DFT results

Q: What does sX-LDA give for MgCd2ZnO4 (R3m) (+5.4% shear strain between [0001] and [11-20])?
A: The calculated bandgap is 1.4 eV.

Task: estimate the EAM (force field) result for MoTaW₄ (Cmmm, no. 65).
Answer: minimum optical phonon frequency ω_min at the Γ point (imaginary modes negative) 127.9 1/cm

Task: estimate the HSE result for RbKPtC₂ (P3m1, no. 156).
Answer: calculated lowest direct band-gap energy E_dir 1.780 eV

Q: What does MACE-MPA-0 (machine-learned potential) give for BaMgAu₂Si₂ (P-3m1, no. 164)?
A: The incompressibility is 67 GPa.

Q: What does GGA-PBEsol give for Y₂HfP₃ (I4/mmm, no. 139)?
A: The incompressibility is 110 GPa.

Task: estimate the HSE result for VCo (Pm-3m, no. 221) (remark: without LO-TO splitting).
Answer: top zone-centre optical mode 263 1/cm

Task: estimate the HSE result for ScRuPtSn (I-4m2, no. 119).
Answer: calculated bandgap 0.0 eV

Task: estimate the LDA result for hexagonal La₂O₃ (uniaxial [1-100] strain of +1.5%).
Answer: mean atomic volume 16 Å³/atom
As measured, unstrained La2O3 (Ia-3) has a volume of 18.62 Å³/atom (diffraction).

Q: What does LDA give for BaCuGe (P6₃/mmc, no. 194)?
A: The mean atomic volume is 24 Å³/atom.

Task: estimate the GGA-PBEsol result for Ba₂SrTe₃ (P-3m1, no. 164).
Answer: mean atomic volume 40 Å³/atom

Q: What does MGGAC give for Co₂PdSn₄ (R-3m, no. 166) ((0001) biaxial strain, ε = +0.75%)?
A: The average DOS within approximately ±0.2 eV of the Fermi level is 0.578 states/eV per atom.

Q: What does vdW-DF2 give for WCo2Ni (I4/mmm)?
A: The mean atomic volume is 13 Å³/atom.

Q: What does PET-OMAD-S (machine-learned potential) give for BaSrSc4S4Se4 (C222) (remark: doubtful: the cell and its end members may not have kept one structure)?
A: The ΔE_mix vs. Cccm BaSc₂S₂Se₂ and Cccm SrSc₂S₂Se₂ is 0.156 meV per atom.

Task: estimate the WC result for Rb₂MgCdF₆ (Fm-3m, no. 225).
Answer: calculated bandgap 5.1 eV

Q: What does MACE-MPA-0 (machine-learned potential) give for TiAs (P-6m2, no. 187) ((0001) biaxial strain, ε = -2%)?
A: The E_strained − E_unstrained is 4.488 meV per atom and the direction-averaged in-plane stress σip (positive for tension) is -2.125 GPa.

Task: estimate the WC result for MgZn₂P₂ (P-3m1, no. 164).
Answer: calculated lowest direct band-gap energy E_dir 1.182 eV

Q: What does OFR2 give for AgAl₂S₃I (Cm, no. 8)?
A: The mean atomic volume is 24 Å³/atom.

Task: estimate the revTPSS result for ordered In₀.₈Al₀.₂P (I-4m2, no. 119).
Answer: calculated lowest direct band-gap energy E_dir 1.069 eV
In the lab, In0.8Al0.2P (P63mc) shows a band gap of 1.8 eV (nanostructure, 300 K, broad cathodoluminescence peak assigned to the shell).

Task: estimate the r²SCAN result for NaLi₂Sb (R3m, no. 160).
Answer: effective mass of electrons 0.20 m_e

Q: What does r2SCAN+rVV10 give for Sc₂MoAl₅ (I4mm, no. 107)?
A: The formation energy is -0.4 eV per atom.

Task: estimate the HISS result for TaVB₄ (Immm, no. 71).
Answer: average DOS within approximately ±0.2 eV of the Fermi level 0.246 states/eV per atom

Task: estimate the MACE-MPA-0 (machine-learned potential) result for TiTaWRu (P4mm, no. 99).
Answer: single-crystal elastic constant C44 87.82 GPa, ν_VRH 0.305, vL (polycrystal) 5.275 km/s, transverse acoustic velocity vT in polycrystalline form 2.793 km/s and Debye characteristic temperature from elastic data 369.1 K

Q: What does PET-OMat-S (machine-learned potential) give for LaMnFeGe₂ (I-4m2, no. 119)?
A: The minimum optical phonon frequency ω_min at the Γ point (imaginary modes negative) is 100.0 1/cm.

Task: estimate the BEEF-vdW result for Ir₃Rh (P4/mmm, no. 123).
Answer: average DOS within approximately ±0.2 eV of the Fermi level 1.107 states/eV per atom and ⟨vF⟩ 5.228 10⁵ m/s

Task: estimate the BEEF-vdW result for La₂AlPtGe₂ (Pc, no. 7).
Answer: mean atomic volume 24 Å³/atom

Task: estimate the GGA-PBEsol result for ScRhCoCd (Imm2, no. 44).
Answer: crystal density 8.715 g/cm^3, average nearest-neighbor distance 2.703 Å and Co–neighbour distance averaged over the 8 closest atoms 2.703 Å

Task: estimate the LDA result for O (P42/mnm) (at 4.5 GPa).
Answer: mean atomic volume 11 Å³/atom

Task: estimate the PET-MAD-S 1.6 (machine-learned potential) result for Al₃ZnP₂ (C2/m, no. 12).
Answer: incompressibility 79 GPa

Task: estimate the AM05 result for CdLaZnIn₂ (I4mm, no. 107).
Answer: formation energy -0.4 eV per atom

Q: What does PET-MAD-S 1.6 (machine-learned potential) give for ScRhGa (P-6m2, no. 187)?
A: The formation energy is -0.9 eV per atom.

Q: What does SevenNet-l3i5 (machine-learned potential) give for Al₆GaP₄As₃ (R3m, no. 160)?
A: The mean atomic volume is 22 Å³/atom.

Q: What does PET-OMat-S (machine-learned potential) give for B₂PSb (C2/m, no. 12)?
A: The mean atomic volume is 13 Å³/atom.